Within hybrid DFT (HSE06), YInO2 in R-3m is found to have a lowest optical phonon frequency at Γ (imaginary shown as negative) of 69.63 cm⁻¹.
Within DFT (PBEsol), PtCu2Al in P4/mmm is found to have an elastic stiffness constant C13 of 147.8 GPa, an elastic stiffness constant C33 of 237.8 GPa, an elastic stiffness constant C44 of 87.35 GPa, a Poisson's ratio (Voigt–Reuss–Hill average) of 0.341, a polycrystalline P-wave velocity of 4.919 km s⁻¹ and a transverse sound velocity vt of the polycrystalline aggregate of 2.417 km s⁻¹.
BiCdLiF6 in P3 was studied in SCAN+rVV10, where its mh* (harmonic average over directions) equals 1.645 m0.
Within DFT (r2SCAN), Cu4SiGeS6 in Cm (remark: doubtful: the gap is so narrow that the bands may be crossed or inverted) is found to have a calculated energy gap of 0.04 eV.
Al2BAs3 in I-4m2 (at 2 GPa) was studied in hybrid DFT (HSE06), where its calculated energy gap equals 1.52 eV.
Mo9TiTa2 in Immm was studied in EAM (force field), where its volume per atom equals 16.1 Å^3/atom.
double perovskite tricalcium tungstate (+2.25% shear strain between [100] and [010]) was studied in hybrid DFT (HSE06), where its calculated energy gap equals 4.70 eV. Experiment gives unstrained Ca3WO6 (P21/c) a band gap of 3.6 eV (powder, diffuse reflectance).
Sn2PdAg in P4/mmm was studied in BLYP, where its density of states within about 0.2 eV of the Fermi energy equals 0.404 states/eV per atom and its Fermi-surface average of vF equals 7.699 10⁵ m/s.
CdK2BrCl3 in Cm was studied in DD-r2SCANH, where its calculated energy gap equals 6.66 eV.
niobium indium carbide (Nb2InC) in R3m was studied in PET-MAD-S 1.6 (machine-learned potential), where its volume per atom equals 15.8 Å^3/atom.
ZnCdSe2 in Cm was studied in DFT (r2SCAN), where its E_f equals -0.79 eV per atom.
Within r2SCAN+SOC, NbPt2Al3 in P4/mmm is found to have a density of states within about 0.2 eV of the Fermi energy of 0.410 states/eV per atom.
Within hybrid DFT (HSE06), CoRu4Mo in R3 is found to have an elastic stiffness constant C33 of 369.8 GPa, an elastic stiffness constant C44 of 151.3 GPa, a Poisson's ratio (Voigt–Reuss–Hill average) of 0.297, a polycrystalline P-wave velocity of 6.444 km s⁻¹, a transverse sound velocity vt of the polycrystalline aggregate of 3.462 km s⁻¹ and a Debye temperature from elastic wave velocities of 488.6 K.
Within hybrid DFT (HSE06), Sr2OS in R-3m (on the lattice of Ba2OS) is found to have a mean nearest-neighbour (NN) spacing of 2.927 Å and an average distance from the Sr site to its 6 nearest neighbors of 2.982 Å.
Al2Ru3Ta in P4/mmm was studied in PET-MAD-S 1.6 (machine-learned potential), where its isotropic shear modulus μ (Hill approximation) equals 119.3 GPa, its Hill Young's modulus EH equals 300.5 GPa, its elastic stiffness constant C11 equals 388.7 GPa, its elastic stiffness constant C12 equals 132.6 GPa, its elastic stiffness constant C13 equals 106.4 GPa and its elastic stiffness constant C33 equals 400.4 GPa.
Within SOGGA, Ru4Y2Ge2AsP in Amm2 is found to have a density of states within about 0.4 eV of the Fermi energy of 0.410 states/eV per atom.